PBE predicts that ZnWO4 (F-43m, #216) (on the lattice of ZnTeO4) has a calculated energy gap of 4.93 eV. HSEsol predicts that YAlN2 (Pm, #6) has a calculated energy gap of 2.02 eV. r2SCAN predicts that B20 RuGe (at 1.5 GPa) has a calculated energy gap of 0.19 eV. Experimentally, RuGe (B20 cubic, P213) at ambient pressure has a band gap of 0.15 eV (ceramic, electrical resistivity). mBJ predicts that CaPbHf2O6 (Amm2) has a calculated energy gap of 4.43 eV. HSE06@PBE predicts that zinc-blende GeC (F-43m) has a calculated energy gap of 2.40 eV. PW91 predicts that MgCu2-type ZrZn2 has a calculated energy gap of 0.00 eV. Measurements on ZrZn2 (Fd-3m) find a band gap of 0 eV (a metal, no gap). HSE06 predicts that zinc-blende ZnSe (F-43m) has a calculated energy gap of 2.28 eV. As measured, ZnSe (F-43m) has a band gap of 2.8 eV (cubic). PBEsol predicts that Al3As2Sb (Imm2) (+2.25% shear strain between [100] and [001]) has a calculated energy gap of 1.00 eV. LDA gives YLuSi2O7 (C2/m, #12) (-0.5% biaxial strain in the (100) plane) a calculated energy gap of 4.63 eV. PBEsol gives alpha-SnCN2H5I3 (Amm2) a calculated energy gap of 0.72 eV. PBE gives Ti2NbVO8 (Pmmm, #47) (+2% biaxial strain in the (100) plane) a calculated energy gap of 0.00 eV. GLLB-SC gives BiGaO3 (R3c, #161) (-1.5% biaxial strain in the (0001) plane) a calculated energy gap of 5.24 eV. PBE gives Nb2CO (R-3m, #166) a calculated energy gap of 0.00 eV. revTPSS predicts that YScInN3 (Imm2, #44) has a calculated energy gap of 1.16 eV. LDA gives Pd2As (Cmc21, #36) (-1.5% biaxial strain in the (001) plane) a calculated energy gap of 0.00 eV. As measured, unstrained Pd2As (phase not stated) has a band gap of 0 eV (a metal, no gap). GLLB-SC predicts that SiO2 (C2/c, #15) has a calculated energy gap of 10.09 eV. As measured, SiO2 (hexagonal, P3121) has a band gap of 8.9 eV (direct).